L11 NiCu; PBEsol; density of states within about 0.2 eV of the Fermi level: 0.854 states/eV per atom; mean Fermi velocity: 3.478 10⁵ m/s
L12 Fe3Pt; PBEsol; density of states within about 0.2 eV of the Fermi level: 1.155 states/eV per atom; spin polarisation near the Fermi level: -35.31 %; largest spin moment on one atom: 2.520 μB; vs measured: ordered moment = 2.7 μB (for Fe)
rock-salt LuBi (Fm-3m); r2SCAN; density of states within about 0.2 eV of the Fermi level: 0.120 states/eV per atom
hexagonal TaN(10-10) surface (P6_3/mmc), film thickness 12.5 Å; PBEsol; density of states within about 0.2 eV of the Fermi level: 0.291 states/eV per atom
hexagonal WC(10-10) surface (P6_3/mmc), film thickness 7.6 Å; PBEsol; density of states within about 0.2 eV of the Fermi level: 0.337 states/eV per atom
L12 PtCu3(1 1 1) surface, film thickness 6.5 Å; PBE (remark: doubtful); density of states within about 0.2 eV of the Fermi level: 0.435 states/eV per atom
Si2CGe (R3m), (11-20) surface, 5.0 Å film; revPBE+D3(BJ); density of states within about 0.2 eV of the Fermi level: 0.307 states/eV per atom
NbW3 (Cmmm), (010) surface, 6.7 Å film; PBEsol (remark: doubtful); density of states within about 0.2 eV of the Fermi level: 0.911 states/eV per atom
PtCu2 (C2/m), (100) surface, 11.9 Å film; PBEsol; density of states within about 0.2 eV of the Fermi level: 0.512 states/eV per atom
monoclinic Nb2Mo3(1 1 0) surface (C2/m), film thickness 12.7 Å; WC; density of states within about 0.2 eV of the Fermi level: 0.802 states/eV per atom
monoclinic NbSnS2Se2 (Pm); PBE+D3(BJ); density of states within about 0.2 eV of the Fermi level: 0.403 states/eV per atom
hexagonal CoAg(11-20) surface (P-6m2), film thickness 9.3 Å; PBEsol; density of states within about 0.2 eV of the Fermi level: 1.176 states/eV per atom; spin polarisation near the Fermi level: -73.56 %; largest spin moment on one atom: 1.848 μB
fluorite-type LuH2 (Fm-3m); PBE; density of states within about 0.2 eV of the Fermi level: 0.196 states/eV per atom; mean Fermi velocity: 7.150 10⁵ m/s
hexagonal NbS (P-6m2); MS2; density of states within about 0.2 eV of the Fermi level: 0.632 states/eV per atom; mean Fermi velocity: 5.760 10⁵ m/s
NbSi2, (0001) slab, t ≈ 9 Å, outermost Nb atoms replaced with Ti; PBE; density of states within about 0.2 eV of the Fermi level: 0.736 states/eV per atom
GeIn2Te4 (R-3m), sheet, 1 layer; rev-vdW-DF2; density of states within about 0.2 eV of the Fermi level: 0.261 states/eV per atom